DFT results

PBE run on MnFe₆ (C2/m), (001) face, 5.6 Å slab finished: work function φ = 4.3 eV
PBE run on NbWSe₂Te₂ (P3m1) finished: electronic density of states near the Fermi level (within about 0.4 eV) = 0.458 states/eV per atom
PBE run on Li₂TaNbO₆ (R3) (remark: doubtful: it includes the strain energy of another functional's geometry) finished: alloy formation enthalpy from the R3c parent compounds LiTaO₃ and LiNbO₃ = 2.853 meV per atom
PBEsol run on VIr3 (I4/mmm), (100) surface, 7.6 Å film finished: work function φ = 5.1 eV
RPBE run on TiZr, (100) film, about 8 Å thick ({11-20} on the underlying hexagonal axes), with Nb for the outermost Ti finished: work function φ = 3.3 eV
PBE+D3(BJ) run on W₂MoS₅Se (Cm), 2D sheet, 1L (remark: doubtful) finished: EA = 4.0 eV
PBE run on C-type Lu₂Si₂O₇, (110) face, 15.9 Å slab finished: calculated Eg (direct) = 4.191 eV; vs lab value: bulk Lu2Si2O7 (C2/m): optical gap 7.15 eV (10 K, exciton peak in synchrotron VUV luminescence excitation)
PBE run on AuIn₂Sn₂ (Fmm2), (010) face, 4.9 Å slab finished: work function φ = 4.3 eV
HSE03 run on Sb₂S₃ (C2/m), 2D sheet, 1L finished: EA = 4.7 eV
MACE-MPA-0+D3(BJ) (machine-learned potential) run on YCoO₃ (R3̄c), (112̄0) face, 7.9 Å slab finished: specific surface energy = 1.2 J m⁻²
PBEsol run on TaNb₄N₅ (P6̄m2), neutral vacant Ta site, calculated in a cell of 40 atoms finished: electronic density of states near the Fermi level (within about 0.4 eV) = 0.230 states/eV per atom
PBE run on LiCu₃ (Fmmm), neutral vacant Cu site (site 1 of 2), biaxially strained by -0.5% in the (110) plane, supercell of 32 atoms, copper-rich finished: defect formation enthalpy ΔHf = 1.0 eV
PBE+U run on MnOF (Pnma), sheet, 1 layer finished: EA = 7.2 eV
PBE run on LaSbTe, film, in (100) orientation,, thickness t ≈ 9 Å (ordered-cell indices), P substitution at the outermost Te sites finished: electronic density of states near the Fermi level (within about 0.2 eV) = 0.622 states/eV per atom
HSE06 run on Ge5Si (P3m1), (11-20) surface, 4.0 Å film, hydrogen-capped finished: valence band maximum below the vacuum level = 5.4 eV
PBE run on TiVW₂O₁₀ (Pmm2) finished: magnetic moment = 0.0 μB per atom